r2SCAN meta-GGA run on trigonal ZnNi2Si2 [P-3m1] finished: K0 = 170 GPa
r²SCAN+rVV10 run on monoclinic AgSbBr4 [C2/c] finished: conduction-band mass along the layers = 1.2 mₑ, n-type DOS effective mass = 3.1 mₑ, effective conduction band density of states (300 K) = 1.4e+20 per cm³, energy of the next conduction band above the lowest one = 0.19 eV, effective hole mass = 0.59 mₑ, hole effective mass parallel to the layers = 0.51 mₑ
r2SCAN meta-GGA run on hexagonal WHf6Sb2 [P-62m] finished: imaginary part of the interband dielectric function at 3 eV = 14, imaginary part of the interband dielectric function at 5 eV = 10
r2SCAN meta-GGA run on Pd3PtAu2 [P4/mmm] finished: Js = 0.13 T, spin polarization ratio at the Fermi level = -43 %
r2SCAN meta-GGA run on monoclinic Sc3SbS [C2/c] finished: Fermi-level DOS projected onto Sc 3d orbitals (per eV per Sc atom) = 1.03, Fermi-level DOS projected onto Sb 5s orbitals (per eV per Sb atom) = 0.006, Fermi-level DOS projected onto Sb 5p orbitals (per eV per Sb atom) = 0.11, Fermi-level DOS projected onto S 3p orbitals (per eV per S atom) = 0.047
r²SCAN+rVV10 run on orthorhombic Sn2AgTe3 [Immm] finished: stiffness matrix element C44 = 14.4 GPa, stiffness matrix element C55 = 32.1 GPa, stiffness matrix element C66 = 16.6 GPa
r2SCAN meta-GGA run on orthorhombic Pt2Ti [Cmcm] finished: number of electrons in occupied 3d states per Ti atom = 2.8, mean energy of the filled titanium 3d states measured from the Fermi level = -2.35 eV, number of electrons in occupied 5d states per Pt atom = 9.0, mean energy of the filled platinum 5d states measured from the Fermi level = -3.40 eV
r2SCAN meta-GGA run on orthorhombic In3Zn3Zr2 [Pmmm] finished: number of electrons in occupied 5p states per In atom = 2.5, mean energy of the filled indium 5p states measured from the Fermi level = -3.39 eV
HSE06 hybrid DFT run on hexagonal gadolinium trihydride [P63/mmc] finished: theoretical band gap = 0.2 eV; vs lab value: GdH3 (P-3c1): optical gap = 2.55 eV (at an unstated temperature, by optical transmission, on a film)
r2SCAN meta-GGA run on tetragonal Rh5Sc2P2 [P4/mmm] finished: unscreened plasma energy of the conduction electrons = 3.59 eV, minimum Drude plasma frequency over polarization directions = 3.39 eV, lowest plasmon energy ħω_pl = 18.05 eV, LSPR quality factor −ε′/ε″ (λ = 633 nm) = 0.31, solar absorptance of an opaque sample = 40 %, luminous transmittance of a 10 nm thick film = 22 %
r2SCAN meta-GGA run on tetragonal Rh4ScCa2As3 [P-4m2] finished: wavelength of the dip in R(λ) = 740 nm, R_min at the reflectivity dip = 43 %
r2SCAN meta-GGA run on tetragonal Sr3BO5 [I4/mcm] finished: absorption cross section per unit volume of a small sphere in water from 400 to 700 nm = 2.0 μm²/μm³, absorption cross section per unit volume of a small sphere in water from 700 to 1350 nm = 15 μm²/μm³